Simulation summary

With LDA, we obtain for Cu₃Li in #221 a volume of 10.8 Å³/atom.

With PET-OMat-S (machine-learned potential), we obtain for NiPdSi₄Ta₂ in #6 a volume of 14.8 Å³/atom.

Calculations on GeLi₄S₆Si in #8 with HSE06 yield a volume of 19.6 Å³/atom.

With r²SCAN+rVV10, we obtain for B₄V₃ in #71 a calculated band gap of 0.00 eV.

Calculations on CaAg2Si2 in I4/mmm (-1.2% biaxial strain in the (100) plane) with r2SCAN yield a lattice constant c of 10.42 Å, a density of 5.527 g/cm³, a mean distance to the nearest neighbour of 2.576 Å, a shortest distance from Ag to its first shell of neighbours of 2.573 Å, a longest distance from Ag to its first shell of neighbours of 2.591 Å and a strain normal to the (100) plane of 0.843 %.

Measurements on GeO4Zr (I41/a) find a volume of 10.41 Å³/atom (diffraction). With SevenNet-l3i5 (machine-learned potential), we obtain for GeO₄Zr in #166 a volume of 10.5 Å³/atom.

Calculations on CrSbZr in #62 with PBEsol yield a volume of 18.8 Å³/atom.

With HSE06, we obtain for Cs₂O₂Pd in #71 a calculated smallest direct gap of 2.705 eV.

With WC, we obtain for Fe₅Hf in #216 a magnetic moment of 1.62 μB/atom.

With PBEsol, we obtain for AlPt₄Zn₃ in #139 a volume of 14.0 Å³/atom.

Calculations on B₂BaGa₂O₇ in #155 with HSE06 yield a calculated smallest direct gap of 5.794 eV.

Experiment gives In2Te3 (F-43m) at ambient pressure a volume of 35.18 Å³/atom (diffraction). Calculations on Bi2Te3-type In₂Te₃ (at p = 0.5 GPa) with HSE06+D3(BJ) yield a volume of 28.6 Å³/atom.

Calculations on Hg2ZnSeTe2 in P3m1 with TASK yield a median energy of the optical transitions of 3.549 eV.

With PBEsol+DMFT, we obtain for CoPd2PtS6 in R-3 a largest lasting moment of a d shell in the paramagnet of 0.330 μB, a largest instantaneous moment of a d shell of 1.416 μB and a mass enhancement of the quasiparticles of 1.187.

Calculations on GeO₄Ru in #65 (with the lattice vectors of RuWO₄) with r2SCAN yield a calculated band gap of 0.00 eV.

Calculations on Pd₃Se₆SnTe₂ in #1 with r2SCAN yield a volume of 23.1 Å³/atom.

With HSE06, we obtain for BaAl2TiO6 in P21/c (at 2.5 GPa) a calculated smallest direct gap of 4.752 eV.

Calculations on Cr₂HfN₅Ti₂ in #166 with r2SCAN (remark: not the ground state) yield a formation energy of -1.45 eV/atom.

With OFR2, we obtain for CrAu2Ni in I-4m2 a magnetic moment of 0.00 μB/atom.

With MACE-MPA-0+D3(BJ) (machine-learned potential), we obtain for MgCd4S3Te2 in R3m (+1.5% uniaxial strain along [0001]) a volume of 28.9 Å³/atom.

With r2SCAN, we obtain for CClF3 in Cmc21 (at 3 GPa) (remark: doubtful) a hole mass (harmonic mean over directions) of 4.057 m_e.

With PBEsol+SOC, we obtain for Sc5Co4Sb in P4/mmm (spins ferromagnetic) a magnetic moment of 0.04 μB/atom.

Calculations on ZrCo6P4 in P-6m2 with MS0 yield a density of states within about 0.4 eV of the Fermi level of 0.652 states/eV per atom.

With DD-RSH-CAM, we obtain for K2SrTa2O7 in I4/mmm (-3% uniaxial strain along [110], other dimensions held) a calculated smallest direct gap of 5.734 eV.

With PBEsol, we obtain for delta-Al₃Pd₂ in #164 (+3.38% [0001]/[11-20] shear strain) a density of states within about 0.2 eV of the Fermi level of 0.233 states/eV per atom, an energy relative to the unstrained cell of 3.697 meV/atom and a shear stress of 2.252 GPa.

Calculations on Pt10PbGe in Pmmm with PBEsol yield a volume of 15.6 Å³/atom.

With rSCAN, we obtain for AlCu₂GaSSe₃ in #1 (remark: doubtful: it includes the strain energy of another functional's geometry) a formation energy of -0.71 eV/atom.

With r²SCAN+rVV10, we obtain for O₆SnSr₂Ti in #225 (remark: doubtful) a hole mass (harmonic mean over directions) of 1.108 m_e.

Calculations on TiW2Al5 in P4/mmm with r2SCAN yield a volume of 15.1 Å³/atom.

Calculations on anti-CdCl2-type Cs2O in R-3m (+3% biaxial strain in the (0001) plane, other dimensions held) with PBEsol yield a static dielectric constant of 11.9.

Calculations on F₂O₆P₂Te in #147 ((0001)-plane biaxial strain: +2%) with SevenNet-l3i5+D3(BJ) (machine-learned potential) yield a volume of 14.7 Å³/atom.

With optB88-vdW, we obtain for FeLaSi₃ in #107 (remark: doubtful: it includes the strain energy of another functional's geometry) a formation energy of -0.55 eV/atom.